First-principles data

cubic Mg2GeSe4 in Fd-3m; optB88-vdW (remark: doubtful: it includes the strain energy of another functional's geometry); enthalpy of formation -0.79 eV atom⁻¹
trigonal Ti2Sn2S5Se3 in P3m1, at 2 GPa; optB88-vdW (remark: doubtful: the gap is so narrow that the bands may be crossed or inverted); calculated min. direct gap 0.232 eV
montroydite (mercury oxide), -1.6% uniaxial deformation along [010]; rev-vdW-DF2; cell volume per atom 16.5 Å³ per atom; vs experimental value: unstrained HgO (Pnma): volume = 16.07 Å³/atom (diffraction)
InGaSSe, freestanding sheet, both in-plane lattice constants changed by -0.75%; HSE06@PBE; calculated min. direct gap 3.098 eV
tetragonal U2Ni2In in P4/mbm, under biaxial strain of +0.8% in the (001) plane; DFT-LDA; magnetization M 0.40 Bohr magnetons per atom
cubic NiZn7 in Fm-3m; r2SCAN meta-GGA; cell volume per atom 13.3 Å³ per atom
orthorhombic tristrontium diarsenide in Immm; r2SCAN meta-GGA; cell volume per atom 40.4 Å³ per atom
triclinic C12H14Cl4N4O2Pt in P-1, at 4.5 GPa; rVV10; calculated min. direct gap 1.595 eV
hexagonal YRu3AlSn in P63/mmc; MACE-MPA-0 (machine-learned potential); cell volume per atom 18.2 Å³ per atom
UFe2Ge2 in I4/mmm, +1% uniaxial strain along [001]; SevenNet-0 (machine-learned potential); total energy per atom referenced to zero strain 0.517 meV per atom; uniaxial stress (+ tensile, − compressive) 1.059 GPa
CdZn5S6 in R3, +3% uniaxial strain along [11-20]; r2SCAN meta-GGA; calculated bandgap energy 2.37 eV
rhombohedral CaIn2BaCl6 in R3; PET-OMAD-S (machine-learned potential); incompressibility 19 GPa
monoclinic C24H28N2O4 in C2/c, at 3 GPa; optB88-vdW; average electron effective mass 1.37 m_e
monoclinic ZrPtS4 in P2/m, +1% axial strain along [001] at fixed cross-section; optB88-vdW; average electron effective mass 0.44 m_e
α-KrF2 in I4/mmm, at 1 GPa; DD-RSH-CAM; calculated min. direct gap 8.878 eV
Ca2Ag2GaSn3 in Cm, at 0.5 GPa; SG4; calculated bandgap energy 0.00 eV